First-principles data

Compound; Space group; System; Method; Remark; Result; experiment
cubic K4Ta3NbO12; Im-3m; W(Ta), on 1 of 6 sublattice sites; OFR2; -; "theoretical maximum gap around the Fermi energy 1.613 eV; theoretical highest occupied to lowest unoccupied eigenvalue gap 0.000 eV"; -
La2ScAlO6; P21/c; Sr substituting for Sc, 1 in 4; DFT-PBEsol; -; "theoretical maximum gap around the Fermi energy 4.152 eV; theoretical highest occupied to lowest unoccupied eigenvalue gap 0.000 eV"; -
rhombohedral SrIn2SnO6; R3; Ga(Sn), on 1 of 4 sublattice sites; DFT-HSE06; -; "theoretical maximum gap around the Fermi energy 2.240 eV; theoretical highest occupied to lowest unoccupied eigenvalue gap 0.739 eV; total spin magnetic moment of the cell 1 μ_B; max. atomic spin moment ms 0.290 μ_B"; -
geikielite (magnesium titanium trioxide); -; Gd(Ti), on 1 of 8 sublattice sites; DFT-r2SCAN; -; "theoretical maximum gap around the Fermi energy 3.595 eV; theoretical highest occupied to lowest unoccupied eigenvalue gap 0.000 eV"; undoped MgTiO3 (R-3): band gap = 3.7 eV (298 K)
GeSe2; I-42d; Bi substituting for Se, 1 in 32; DFT-HSE06; -; "theoretical maximum gap around the Fermi energy 1.292 eV; theoretical highest occupied to lowest unoccupied eigenvalue gap 1.292 eV; total spin magnetic moment of the cell 1 μ_B; max. atomic spin moment ms 0.360 μ_B"; undoped GeSe2 (amorphous): optical gap = 2.2 eV (optical absorption)
monoclinic barium metavanadate; C2/m; Vac(O)× (site 2 of 3), supercell of 27 atoms; DD-r2SCANH; doubtful; theoretical maximum gap around the Fermi energy 2.889 eV; -
orthorhombic WMo3Se4Te4; Pmm2; -; DFT (LDA); -; "theoretical maximum gap around the Fermi energy 0.734 eV; theoretical highest occupied to lowest unoccupied eigenvalue gap 0.734 eV"; -
chalcopyrite cadmium silicon diphosphide; -; Bi(Cd), on 1 of 10 sublattice sites; HSEsol; doubtful: the moment doesn't fit the electron count, so bands are partly filled on this k-mesh; "theoretical maximum gap around the Fermi energy 0.555 eV; theoretical highest occupied to lowest unoccupied eigenvalue gap 0.000 eV; total spin magnetic moment of the cell 0.750 μ_B; max. atomic spin moment ms 0.152 μ_B"; undoped CdSiP2 (chalcopyrite, I-42d): band gap = 2.2 eV (0 K)
cubic monocalcium silicate perovskite; Pm-3m; Y(Ca), doped with 25% yttrium; LDA (VWN); doubtful: the cell's symmetry or starting geometry may have kept it from a lower structure; theoretical maximum gap around the Fermi energy 3.676 eV; -
triclinic Cd4Hg3Te7; P1; -; HSEsol; -; "theoretical maximum gap around the Fermi energy 0.663 eV; theoretical highest occupied to lowest unoccupied eigenvalue gap 0.663 eV"; -
rhombohedral Al6Ge5; R-3c; -; r2SCAN+D3(BJ); -; "theoretical maximum gap around the Fermi energy 0.692 eV; theoretical highest occupied to lowest unoccupied eigenvalue gap 0.692 eV"; -
delafossite copper(I) gallium oxide; -; Mo(Ga), doped with 14.3% molybdenum; DFT-r2SCAN; -; "theoretical maximum gap around the Fermi energy 0.811 eV; theoretical highest occupied to lowest unoccupied eigenvalue gap 0.811 eV"; undoped CuGaO2 (R-3m): band gap = 2.55 eV (powder, optical absorption)
tetragonal CuGa3As2Se2; P-4m2; S(As), on 1 of 8 sublattice sites; DFT-HSE06; -; "theoretical maximum gap around the Fermi energy 0.721 eV; theoretical highest occupied to lowest unoccupied eigenvalue gap 0.000 eV"; -
CaTeO4; Pbcn; Y substituting for Ca, 1 in 8; DFT-HSE06; doubtful: the cell isn't fully relaxed; "theoretical maximum gap around the Fermi energy 4.076 eV; theoretical highest occupied to lowest unoccupied eigenvalue gap 0.000 eV"; -
tetragonal SnGe5Si2; I-4; Pb(Sn), on 1 of 5 sublattice sites; DFT-HSE06; -; "theoretical maximum gap around the Fermi energy 0.751 eV; theoretical highest occupied to lowest unoccupied eigenvalue gap 0.751 eV"; -
InS; Pnnm; -; BLYP; -; "theoretical maximum gap around the Fermi energy 1.380 eV; theoretical highest occupied to lowest unoccupied eigenvalue gap 1.380 eV"; band gap = 1.9 eV (orthorhombic)